{"compound": "Ti₂HfC", "space_group": "Cmmm, No. 65", "method": "PBEsol+DMFT", "maximum dynamically screened moment of a d shell in the paramagnetic state [Bohr magnetons]": 0.129, "highest instantaneous on-site magnetic moment of the d electrons [Bohr magnetons]": 1.590, "mass enhancement m*/m": 1.118}
{"compound": "InSb-I", "expt.": "bulk modulus 47 GPa (zincblende)", "method": "DFT-r2SCAN", "compression modulus [GPa]": 43}
{"compound": "In₅Pd", "space_group": "P4/mmm, No. 123", "system": "under uniaxial strain of +1.5% in the [110] direction, other dimensions fixed", "method": "DFT-PBEsol", "calculated VBM–CBM gap [eV]": 0.00}
{"compound": "Ca2HgO3", "space_group": "Immm", "method": "DFT (LDA)", "Voigt–Reuss–Hill shear modulus [GPa]": 40.54, "modulus of elasticity (Hill average) [GPa]": 110.1, "VRH Poisson's ratio": 0.358, "v_L (polycrystal) [km/s]": 5.191, "polycrystalline transverse sound velocity [km/s]": 2.441}
{"compound": "TiSi₂O₆", "space_group": "C2, No. 5", "system": "shear strain of +3.6% between the [001] and [010] directions", "method": "MACE-MPA-0 (machine-learned potential)", "elastic strain energy [meV/atom]": 1.672, "shear component of the stress tensor [GPa]": 0.971}
{"compound": "Na₃BrI₂", "space_group": "Imm2, No. 44", "method": "DFT-HSE06", "remark": "doubtful: it includes the strain energy of another functional's geometry", "E_form [eV/atom]": -1.50}
{"compound": "body-centered cubic Pt", "expt.": "Pt (Fm-3m): band gap 0 eV (a metal, no gap)", "method": "BEEF-vdW", "calculated VBM–CBM gap [eV]": 0.00}
{"compound": "Al₃Cu₈CoTi₄", "space_group": "P4/mmm, No. 123", "system": "P = 16 GPa", "method": "DFT-r2SCAN", "DOS within ~0.4 eV of E_F [states/eV per atom]": 0.528, "spin polarisation in the vicinity of the Fermi level [%]": 1.90, "largest local magnetic moment (spin contribution) [Bohr magnetons]": 1.685}
{"compound": "ZnSn₂MgO₄", "space_group": "Imm2, No. 44", "method": "AK13", "remark": "doubtful", "hole effective mass m_h* harmonically averaged over directions [m_e]": 1.530}
{"compound": "L12-ordered CuAu₃", "system": "+2% biaxial strain parallel to (111), zero out-of-plane strain", "method": "DFT-r2SCAN", "⟨d_NN⟩ [angstrom]": 2.857, "shortest Cu–neighbor distance in the first coordination shell [angstrom]": 2.857, "d_max from Cu to its first coordination shell [angstrom]": 2.895}
{"compound": "PtPu", "space_group": "Cmcm, No. 63", "method": "DFT-PBEsol", "E_form [eV/atom]": -0.87}
{"compound": "Cs₂SeS₂", "space_group": "Cmc2₁, No. 36", "method": "DFT (LDA)", "calculated lowest direct bandgap [eV]": 1.051}
{"compound": "K2Ti4O9", "space_group": "C2/m", "system": "at 4 GPa", "method": "DFT-PBEsol", "remark": "doubtful", "average electron effective mass [m_e]": 2.43}
{"compound": "ZnPt₂Ca₂", "space_group": "Immm, No. 71", "method": "optB88-vdW", "DOS within ~0.2 eV of E_F [states/eV per atom]": 0.404}
{"compound": "RuAgCsCl₆", "space_group": "P312, No. 149", "method": "DFT-HSE06", "net magnetization [μB per atom]": 0.22}
{"compound": "Pb₃PdPt₂LaCa₂", "space_group": "Amm2, No. 38", "method": "DFT-r2SCAN", "DOS within ~0.2 eV of E_F [states/eV per atom]": 0.537}
{"compound": "SnMg₂SiAs₄", "space_group": "I4̄, No. 82", "method": "DFT (LDA)", "hole effective mass m_h* harmonically averaged over directions [m_e]": 0.247}
{"compound": "In₃Pu", "space_group": "Pm3̄m, No. 221", "method": "PBEsol+SOC", "remark": "not the ground state", "DOS within ~0.2 eV of E_F [states/eV per atom]": 1.881, "largest local magnetic moment (spin contribution) [Bohr magnetons]": 4.780, "maximum absolute local orbital moment [Bohr magnetons]": 2.660}
{"compound": "NbGe₇C₈", "space_group": "P3m1, No. 156", "method": "OFR2", "reflectance (589 nm) [%]": 30.10, "refractive index at 589 nm": 3.405, "extinction coefficient at 589 nm": 0.284, "refractive index at 193 nm": 3.022, "extinction coefficient at 193 nm": 2.787}
{"compound": "Cd₅Zn₃Se₄Te₄", "space_group": "Cm, No. 8", "method": "TPSS", "remark": "doubtful: it includes the strain energy of another functional's geometry", "E_form [eV/atom]": -0.48}
{"compound": "AlZnCoBa", "space_group": "R3m, No. 160", "method": "SevenNet-0 (machine-learned potential)", "V/N [Å³/atom]": 23.0}
{"compound": "CuCo₂CrN", "space_group": "P4/mmm, No. 123", "method": "DFT-r2SCAN", "remark": "doubtful", "V/N [Å³/atom]": 10.8}
{"compound": "HfTaC2", "space_group": "R-3m", "system": "-3% biaxial strain in the (10-10) plane", "method": "SCAN", "DOS within ~0.2 eV of E_F [states/eV per atom]": 0.252, "average Fermi velocity [10⁵ m/s]": 7.891}
{"compound": "Al₂CuO₄ spinel", "system": "[001] axis strained uniaxially by +0.5%", "method": "MVS", "net magnetization [μB per atom]": 0.14}
{"compound": "Sc2InN", "space_group": "R-3m", "method": "SevenNet-0 (machine-learned potential)", "V/N [Å³/atom]": 17.3}
{"compound": "NbTaZn₄O₉", "space_group": "P3c1, No. 158", "method": "DFT-r2SCAN", "remark": "doubtful", "hole effective mass m_h* harmonically averaged over directions [m_e]": 1.479}
{"compound": "SrCoInO6", "space_group": "P-31c", "method": "PET-OMat-S (machine-learned potential)", "lowest zone-centre optic mode frequency (negative when imaginary) [1/cm]": 60.93}
{"compound": "C₄Se₆", "space_group": "P2₁/c, No. 14", "method": "SG4", "average electron effective mass [m_e]": 1.27}
{"compound": "Cu₃Ni₂Ru", "space_group": "Pm, No. 6", "system": "-1% (010) biaxial strain", "method": "DFT-PBEsol", "DOS within ~0.2 eV of E_F [states/eV per atom]": 1.015, "elastic strain energy [meV/atom]": 2.801, "average of the two in-plane principal stresses (tension taken as positive) [GPa]": -4.086}
{"compound": "InRu₂Nb", "space_group": "Fm3̄m, No. 225", "method": "DFT-r2SCAN", "VRH Poisson's ratio": 0.294, "v_L (polycrystal) [km/s]": 5.941, "polycrystalline transverse sound velocity [km/s]": 3.210, "Θ_D (elastic) [K]": 423.7}
{"compound": "PbInPt₁₀", "space_group": "Pmmm, No. 47", "method": "r2SCAN+rVV10", "E_form [eV/atom]": -0.16}
{"compound": "C10H10FeN4O10", "space_group": "P-1", "expt.": "a = 4.929, b = 6.426, c = 12.281 Å (single crystal, 298 K, single-crystal X-ray diffraction, on the paper's own axes)", "method": "r2SCAN+rVV10", "lattice parameter along the a axis [angstrom]": 4.801, "b-axis lattice constant [angstrom]": 6.405, "lattice constant c [angstrom]": 12.14, "mass density [g/cm3]": 1.979, "⟨d_NN⟩ [angstrom]": 1.175, "shortest N–neighbor distance in the first coordination shell [angstrom]": 1.029}